{"compound": "ordered Cd0.25Hg0.5Zn0.25Te", "space_group": "Pm, no. 6", "method": "PBEsol", "heat of formation [eV/atom]": -0.25}
{"compound": "ordered Mg0.5Zn0.5SiN2", "space_group": "I-4, no. 82", "method": "HSE12s", "computed Eg [eV]": 4.71}
{"compound": "Ti2Sn", "space_group": "P63/mmc", "system": "+3% biaxial strain in the (0001) plane", "method": "HSE06", "volume [Å³/atom]": 18.8, "measured": "unstrained Ti2Sn (P63/mmc): volume 17.81 Å³/atom (diffraction)"}
{"compound": "β-Ga2O3", "system": "at 5 GPa", "method": "LDA", "computed Eg [eV]": 2.32, "measured": "Ga2O3 (C2/m) at ambient pressure: band gap 4.8 eV"}
{"compound": "GaAs", "space_group": "I4mm, no. 107", "method": "r2SCAN", "min. optical phonon freq. at Γ (imag. as negative) [1/cm]": 153.3}
{"compound": "AgLiAl2Se4", "space_group": "I-4", "method": "SOGGA", "C44 [GPa]": 23.58, "maximum zone-centre phonon frequency ω_max of the modelled cell [1/cm]": 365.4, "νH": 0.346, "longitudinal acoustic velocity (polycrystalline average) [km/s]": 4.093, "polycrystalline transverse sound velocity [km/s]": 1.984, "Debye temperature (elastic) [K]": 232.7}
{"compound": "WNb3C3", "space_group": "R3m, no. 160", "method": "PBEsol", "incompressibility [GPa]": 295}
{"compound": "CuZn2AlSe4", "space_group": "I-42m", "method": "optB88-vdW", "remark": "doubtful: it includes the strain energy of another functional's geometry", "heat of formation [eV/atom]": -0.67}
{"compound": "C54-TiSi2", "system": "+1.6% biaxial strain in the (100) plane, other dimensions held", "method": "PET-OMat-S (machine-learned potential)", "strain energy Es [meV per atom]": 7.755, "mean biaxial stress (tension positive) [GPa]": 5.296}
{"compound": "Sn2Sb2Te4Se", "space_group": "Cm", "method": "r2SCAN", "volume [Å³/atom]": 33.0}
{"compound": "HP3-SiS2", "system": "+1.12% shear strain between [110] and [001]", "method": "optB86b-vdW", "strain energy Es [meV per atom]": 0.332, "τ [GPa]": 0.437}
{"compound": "CaCuF6", "space_group": "R-3, no. 148", "system": "+1.6% biaxial strain in the (0001) plane, other dimensions held", "method": "PBEsol", "net magnetization [μB/atom]": 0.12}
{"compound": "NiSnF6", "space_group": "R-3, no. 148", "system": "-3% uniaxial strain along [0001]", "method": "MACE-MPA-0 (machine-learned potential)", "strain energy Es [meV per atom]": 2.520, "σ_uniaxial (tensile > 0) [GPa]": -1.703}
{"compound": "ordered SrPdMnSi0.5Ge1.5", "space_group": "C2, no. 5", "method": "HSE06", "mean density of states in a window of roughly ±0.4 eV centred on EF [states/eV per atom]": 0.343, "spin polarization near EF [%]": 14.85, "highest spin moment of any atom [μB]": 4.255}
{"compound": "RbLi2F3", "space_group": "I4/mmm, no. 139", "method": "PET-MAD-S 1.6 (machine-learned potential)", "min. optical phonon freq. at Γ (imag. as negative) [1/cm]": 114.0}
{"compound": "Ca3MgCu2", "space_group": "P4/mmm, no. 123", "system": "+1% biaxial strain in the (100) plane, other dimensions held", "method": "r2SCAN+D3(BJ)", "computed Eg [eV]": 0.00}
{"compound": "ordered SrBr0.5Cl1.5", "space_group": "P-4m2, no. 115", "method": "LDA", "incompressibility [GPa]": 43}
{"compound": "BaSrCa2Li", "space_group": "P4/mmm, no. 123", "system": "on the lattice of BaSrCa2Cu", "method": "HSE12", "computed Eg [eV]": 0.00}
{"compound": "CsTbS2", "space_group": "P63/mmc, no. 194", "method": "HISS", "highest spin moment of any atom [μB]": 5.993}
{"compound": "Ta2V4CN2", "space_group": "C2", "method": "SevenNet-0 (machine-learned potential)", "incompressibility [GPa]": 227}
{"compound": "ZnAl2HfO6", "space_group": "R3", "method": "PBEsol", "volume [Å³/atom]": 9.7}
{"compound": "Rb2CsNbSe4", "space_group": "I-42m, no. 121", "method": "SG4", "remark": "without LO-TO splitting", "highest-frequency Γ mode without LO–TO splitting [1/cm]": 315}
{"compound": "HfAuIn", "space_group": "F-43m, no. 216", "method": "LAK", "volume [Å³/atom]": 23.0}
{"compound": "Au5AgGa", "space_group": "P4/mmm", "method": "PET-OMAD-S (machine-learned potential)", "C44 [GPa]": 38.65, "νH": 0.424, "longitudinal acoustic velocity (polycrystalline average) [km/s]": 3.198, "polycrystalline transverse sound velocity [km/s]": 1.162, "Debye temperature (elastic) [K]": 151.5}
{"compound": "Au2ZnSiTe4", "space_group": "I-4, no. 82", "method": "PET-OMat-S (machine-learned potential)", "GH [GPa]": 19.47, "Hill-averaged Young's modulus [GPa]": 51.11, "C11 [GPa]": 62.17, "C12 [GPa]": 36.75, "C13 [GPa]": 37.45, "C33 [GPa]": 60.84}
{"compound": "Cu2InBS4", "space_group": "I-4", "method": "r2SCAN", "volume [Å³/atom]": 17.5}
{"compound": "V2Rh3", "space_group": "Immm, no. 71", "method": "r2SCAN", "unit-cell edge length a [Å]": 2.728, "unit-cell edge length b [Å]": 3.558, "unit-cell edge length c [Å]": 13.95, "D_calc [g/cm^3]": 10.07, "average distance from each atom to its closest neighbor [Å]": 2.580, "shortest V nearest-neighbour distance [Å]": 2.554}
{"compound": "ordered Si0.5Sn0.5", "space_group": "R-3m, no. 166", "method": "r2SCAN", "remark": "without LO-TO splitting", "highest-frequency Γ mode without LO–TO splitting [1/cm]": 452}
{"compound": "L12 Ni3Ge", "system": "+0.8% uniaxial strain along [111]", "method": "LDA", "remark": "without LO-TO splitting", "highest-frequency Γ mode without LO–TO splitting [1/cm]": 306}
{"compound": "Ga3AlPAs3", "space_group": "Pmm2", "system": "+1.5% biaxial strain in the (001) plane, other dimensions held", "method": "PBEsol", "strain energy Es [meV per atom]": 5.035, "mean biaxial stress (tension positive) [GPa]": 2.360}
{"compound": "ordered BaGa2Te1.5Se2.5", "space_group": "Pm, no. 6", "method": "r2SCAN+D4", "electron effective mass [mₑ]": 0.34}
{"compound": "YSeI", "space_group": "Pmmn, no. 59", "system": "-3% biaxial strain in the (001) plane", "method": "MACE-MPA-0+D3(BJ) (machine-learned potential)", "volume [Å³/atom]": 33.9}